Simulation summary

formula	symmetry	system	method	remark	result	expt.
UO2	Fm-3m	-	vdW-DF-cx	-	volume 12.9 Å³ per atom	volume 13.63 Å³/atom (diffraction)
YB6	Pm-3m	-	PBE+D3	-	energy of formation -0.42 eV per atom	-
CdCl2-type nickelous iodide	-	-	PBE	-	theoretical band gap 0.40 eV	optical gap 1.58 eV (assuming an indirect gap, at 7 K, from a Tauc plot of photocurrent, on a thick exfoliated flake)
orthorhombic lithium indium disulfide	-	-	r2SCAN0	-	theoretical least direct gap 4.36 eV	band gap 3.72 eV (orthorhombic wurtzite-type (beta-NaFeO2 type), single crystal, 80 K, optical absorption edge)
rock-salt magnesium monoxide	-	with r2SCAN cell and atomic positions	LC-ωPBE	-	theoretical least direct gap 12.21 eV	band gap 7.8 eV (rock-salt, approximate)
pyrite-type nickel disulphide	-	-	PBEsol	-	lattice constant a 5.524 Å	a = 5.676 Å (135 K, diffraction)
hexagonal YCo3B2	P6/mmm	-	PBEsol	-	energy of formation -0.56 eV per atom	-
trigonal Ba5Ta4O15	P-3m1	with r2SCAN cell and atomic positions	r2SCAN0	-	theoretical least direct gap 5.61 eV	-
rock-salt CaSe	Fm-3m	-	HSE06+D3	-	energy of formation -2.34 eV per atom	formation enthalpy -368.2 kJ/mol, or -1.908 eV/atom (single crystal, 298 K)
orthorhombic Cs2CdSn3Se8	P212121	-	RPBE	it relaxed far from the starting structure	lattice constant a 8.367 Å; lattice constant b 15.090 Å; lattice constant c 19.468 Å	a = 7.934, b = 12.734, c = 18.539 Å (293 K, diffraction, on the paper's own axes)
CdCl2	R-3m	-	revPBE+D3	without LO-TO splitting	top optical phonon 227 cm⁻¹	-
orthorhombic Ba2GdInTe5	Cmc21	geometry: r2SCAN-rVV10	HISS	-	theoretical band gap 1.64 eV	-
rock-salt BaSe	Fm-3m	-	HSEsol	-	isotropic shear modulus 23.8 GPa; isotropic Young's modulus 59.9 GPa; isotropic Poisson's ratio 0.258; elastic constant C11 94.9 GPa; elastic constant C12 14.4 GPa; elastic constant C13 14.4 GPa	-
alpha-cerium dicarbide	-	-	BLYP	-	spin moment of Ce 0.56 μB	ordered moment 1.74 μB (tetragonal, for Ce, 4.2 K)
L12 ScPt3	-	-	RPBE	-	lattice constant a 4.033 Å	a = 3.958 Å (ordered Cu3Au type)
L12 LaPd3	-	-	rVV10	-	energy of formation -0.80 eV per atom	-